PBE+D4 gives rock-salt NaBr a heat of formation of -1.75 eV/atom. When it is measured, the formation enthalpy is -361 kJ/mol (compiled standard enthalpy).
r2SCAN gives orthorhombic lithium gold fluoride (Li3Au2F5) (Immm, #71) (remark: doubtful: it includes the strain energy of another functional's geometry) a heat of formation of -2.09 eV/atom.
r2SCAN+rVV10 gives trigonal Na2BaMgN2O8 (P-3, #147) (remark: doubtful: it includes the strain energy of another functional's geometry) a heat of formation of -1.46 eV/atom.
PBEsol predicts that hexagonal cesium rubidium nickel chloride (CsRbNi2Cl6) (P-6m2, #187) has a heat of formation of -1.24 eV/atom.
MACE-MPA-0 (machine-learned potential) predicts that monoclinic Zn4Sn3GeO12 (Cm, #8) has a heat of formation of -1.54 eV/atom.
PET-OMat-S (machine-learned potential) predicts that Ir2P (Fm-3m) has a heat of formation of -0.41 eV/atom.
PBE predicts that tetragonal lanthanum copper silicide (LaCu2Si2) (I4/mmm, #139) (remark: doubtful: it includes the strain energy of another functional's geometry) has a heat of formation of -0.59 eV/atom.
RPBE predicts that rhombohedral scandium tantalum carbide (ScTaC2) (R-3m, #166) (remark: doubtful: it includes the strain energy of another functional's geometry) has a heat of formation of -0.76 eV/atom.
r2SCAN+D3(BJ) predicts that monoclinic SnSiGe4N8 (C2/m, #12) (remark: doubtful: it includes the strain energy of another functional's geometry) has a heat of formation of -0.25 eV/atom.
PBEsol gives ZrP2 (Pnma) a heat of formation of -1.11 eV/atom.
PET-OMAD-S (machine-learned potential) gives trigonal titanium tantalum aluminum carbide (Ti3Ta3Al2C4) (P3m1, #156) a heat of formation of -0.76 eV/atom.
PBEsol gives SnSi2CGe2 (P3m1) a heat of formation of 0.27 eV/atom.
PET-OMat-S (machine-learned potential) gives orthorhombic tungsten molybdenum carbide (WMoC) (P21212, #18) a heat of formation of -0.12 eV/atom.
LDA gives monoclinic TeSe11 (C2, #5) (remark: doubtful: it includes the strain energy of another functional's geometry) a heat of formation of 0.05 eV/atom.
PBE predicts that In7As2Sb5 (R3m) has a heat of formation of -0.14 eV/atom.
LDA gives trigonal Cd2PCl (P3m1, #156) (remark: doubtful: it includes the strain energy of another functional's geometry) a heat of formation of -0.34 eV/atom.
rev-vdW-DF2 gives orthorhombic tungsten zirconium molybdenum selenide (WZrMo2Se8) (Pmm2, #25) a heat of formation of -0.72 eV/atom.
LDA gives a sheet of Ge2SSe (P21/m) (1 layer) (remark: doubtful: it includes the strain energy of another functional's geometry) a heat of formation of -0.16 eV/atom.
PBE+SOC gives monoclinic In4AlSb2As3 (C2, #5) (remark: doubtful: it includes the strain energy of another functional's geometry) a heat of formation of -0.23 eV/atom.
MACE-MPA-0 (machine-learned potential) gives monoclinic YLuTaNbO8 (P2, #3) a heat of formation of -3.36 eV/atom.
r2SCAN gives triclinic Ga4AlAsPSb3 (P1, #1) a heat of formation of -0.32 eV/atom.
PBEsol predicts that rhombohedral lead cadmium telluride (PbCdTe2) (R-3m, #166) has a heat of formation of -0.31 eV/atom.
PBE gives B2 CsH a heat of formation of -0.11 eV/atom. Experimentally, CsH (Fm-3m) has a formation enthalpy of -13 kcal/mol, or -0.282 eV/atom.
SevenNet-l3i5 (machine-learned potential) predicts that Na2LiRh3O6 (C2/m) has a heat of formation of -1.14 eV/atom.
PBE gives rhombohedral cesium magnesium chloride (CsMgCl3) (R-3m, #166) (remark: doubtful: it includes the strain energy of another functional's geometry) a heat of formation of -2.00 eV/atom.
PBE predicts that LaZn2Pt3 (Cmmm) (remark: doubtful: it includes the strain energy of another functional's geometry) has a heat of formation of -0.77 eV/atom.
r2SCAN predicts that NiSb2 (Pnnm) has a heat of formation of -0.19 eV/atom. Experimentally, NiSb2 (Pnnm) has a formation enthalpy of -74.1 kJ/mol (ε).
r2SCAN gives orthorhombic Zr4GaAl3 intermetallic (Pmmm, #47) a heat of formation of -0.51 eV/atom.
PBEsol predicts that trigonal titanium oxide (TiO2) (P3121, #152) has a heat of formation of -3.13 eV/atom. As measured, TiO2 (phase not stated) has a formation enthalpy of -939.7 kJ/mol, or -3.246 eV/atom (298.15 K).
r2SCAN predicts that alpha-GeSe (Pnma, #62) (remark: doubtful: it includes the strain energy of another functional's geometry) has a heat of formation of -0.19 eV/atom. In the lab, it shows a formation enthalpy of -50.3 kJ/mol (298.15 K, fluorine combustion calorimetry).
LDA predicts that tetragonal magnesium cadmium mercury sulfide (Mg2CdHg2S5) (I-4m2, #119) has a heat of formation of -0.83 eV/atom.
PBE predicts that B1 ZrN has a heat of formation of -1.76 eV/atom. As measured, it has a formation enthalpy of -87 kcal/mol (298 K).